[rVV10] HgO (P3221), +4.5% biaxial strain in the (11-20) plane: softest optical mode frequency at q = 0 (negative if unstable) = 31.39 cm⁻¹
[r2SCAN] LuPdCuSn (F-43m, No. 216): softest optical mode frequency at q = 0 (negative if unstable) = 94.09 cm⁻¹
[PET-OMat-S (machine-learned potential)] AgIrS₂ (R3m, No. 160): softest optical mode frequency at q = 0 (negative if unstable) = -31.27 cm⁻¹
[r2SCAN] Sr₂YFeO₆ (Fm-3m, No. 225) (remark: not the ground state): softest optical mode frequency at q = 0 (negative if unstable) = -123.8 cm⁻¹
[PBEsol] NiTi (P2₁/m, No. 11), [100]–[010] shear strain: +3.6% (remark: doubtful: it relaxed to a cell whose proportions differ from the given one's by over 8%): softest optical mode frequency at q = 0 (negative if unstable) = 155.0 cm⁻¹
[r2SCAN] InGaPSb (R3m): softest optical mode frequency at q = 0 (negative if unstable) = 34.80 cm⁻¹
[PET-OMat-S (machine-learned potential)] CrNi (P4/mmm, No. 123): softest optical mode frequency at q = 0 (negative if unstable) = 198.9 cm⁻¹
[WC] SrCu₂Sn₂ (C2/m, No. 12): softest optical mode frequency at q = 0 (negative if unstable) = 92.58 cm⁻¹
[r2SCAN] CsPbBr₃ (Cmcm, No. 63), (010) in-plane biaxial strain of +2.4%: softest optical mode frequency at q = 0 (negative if unstable) = 23.43 cm⁻¹, average ε∞ = 3.821, orientationally averaged refractive index in the long-wavelength limit = 1.955
[MACE-MPA-0 (machine-learned potential)] HfPt₂Si₂ (I4/mmm, No. 139): softest optical mode frequency at q = 0 (negative if unstable) = 22.54 cm⁻¹
[r2SCAN+D3(BJ)] HfRuI₆ (P-31m, No. 162), (0001) in-plane biaxial strain of +1.5%: softest optical mode frequency at q = 0 (negative if unstable) = -48.20 cm⁻¹
[HSE06] MgAg2SiTe4 (I-42m), -1% biaxial strain in the (100) plane: softest optical mode frequency at q = 0 (negative if unstable) = 35.97 cm⁻¹
[PBEsol] ZnAlNO (Pmc2₁, No. 26): softest optical mode frequency at q = 0 (negative if unstable) = 103.1 cm⁻¹, average ε∞ = 4.580, orientationally averaged refractive index in the long-wavelength limit = 2.140
[PBEsol] Sc₆As₃TeSe₂ (C2/m, No. 12): softest optical mode frequency at q = 0 (negative if unstable) = 86.23 cm⁻¹
[r2SCAN] Ti3Li (P4/mmm): softest optical mode frequency at q = 0 (negative if unstable) = 130.9 cm⁻¹
[PBEsol] GaScAl2N4 (Cm): softest optical mode frequency at q = 0 (negative if unstable) = 165.8 cm⁻¹, average ε∞ = 7.195, orientationally averaged refractive index in the long-wavelength limit = 2.682
[HISS] SrIn₄AgPd₂ (Immm, No. 71): softest optical mode frequency at q = 0 (negative if unstable) = 46.44 cm⁻¹
[MACE-MPA-0 (machine-learned potential)] LaTi₂PdAu (I4mm, No. 107), using the LaTi₂PdRh cell parameters: softest optical mode frequency at q = 0 (negative if unstable) = 74.95 cm⁻¹
[HSE06] Sr2CuSi (R3m): softest optical mode frequency at q = 0 (negative if unstable) = 77.89 cm⁻¹
[PET-OMAD-S+D3(BJ) (machine-learned potential)] Sr₂SCl₂ (R-3m, No. 166), using the Sr₂SBr₂ cell parameters: softest optical mode frequency at q = 0 (negative if unstable) = 67.25 cm⁻¹
[PBEsol] HfTaSi₂O₇ (C2, No. 5): softest optical mode frequency at q = 0 (negative if unstable) = 121.2 cm⁻¹
[SevenNet-0 (machine-learned potential)] Co2FeAl (Fm-3m): softest optical mode frequency at q = 0 (negative if unstable) = 177.9 cm⁻¹
[PBEsol+D3(BJ)] BeTe (F-43m, No. 216), [110]–[001] shear strain: +6.75%: softest optical mode frequency at q = 0 (negative if unstable) = 478.6 cm⁻¹, average ε∞ = 7.670, orientationally averaged refractive index in the long-wavelength limit = 2.769 [measured: unstrained BeTe (F-43m): electronic permittivity = 6.9, refractive index = 2.65 (at 589 nm)]
[PBEsol] Ca₂PdPtN₂ (Pmmm, No. 47): softest optical mode frequency at q = 0 (negative if unstable) = 72.53 cm⁻¹
[PBEsol] TaSi (I41md), on the lattice of TaAs: softest optical mode frequency at q = 0 (negative if unstable) = 99.84 cm⁻¹
[PBEsol] SrSnN (P4/nmm, No. 129): softest optical mode frequency at q = 0 (negative if unstable) = 76.71 cm⁻¹, phonon-limited in-plane resistivity ρab at room temperature = 11.12 μΩ cm, c-axis ρe-ph at room temperature = 125.5 μΩ cm, electron-phonon coupling parameter = 0.401, electron mean free path at room temperature = 13.76 nm
[optB88-vdW] MgZnPb2Br8 (C2/m), -4.5% uniaxial strain along [010]: softest optical mode frequency at q = 0 (negative if unstable) = 26.02 cm⁻¹
[HISS] TiCuAl₂ (P4/mmm, No. 123): softest optical mode frequency at q = 0 (negative if unstable) = 164.7 cm⁻¹
[r2SCAN] Ti2GaN (R-3m): softest optical mode frequency at q = 0 (negative if unstable) = 133.8 cm⁻¹, phonon-limited in-plane resistivity ρab at room temperature = 23.32 μΩ cm, c-axis ρe-ph at room temperature = 24.98 μΩ cm, electron-phonon coupling parameter = 0.318, electron mean free path at room temperature = 7.451 nm
[PET-MAD-S 1.6 (machine-learned potential)] SrAgF4 (I4/mcm), on the lattice of CaAgF4: softest optical mode frequency at q = 0 (negative if unstable) = 88.03 cm⁻¹
[optB88-vdW] TeBr₃ (Cm, No. 8): softest optical mode frequency at q = 0 (negative if unstable) = 32.84 cm⁻¹
[PBEsol] MgCuTe₂ (Amm2, No. 38): softest optical mode frequency at q = 0 (negative if unstable) = 64.13 cm⁻¹, electron-phonon coupling parameter = 0.541, electron mean free path at room temperature = 4.022 nm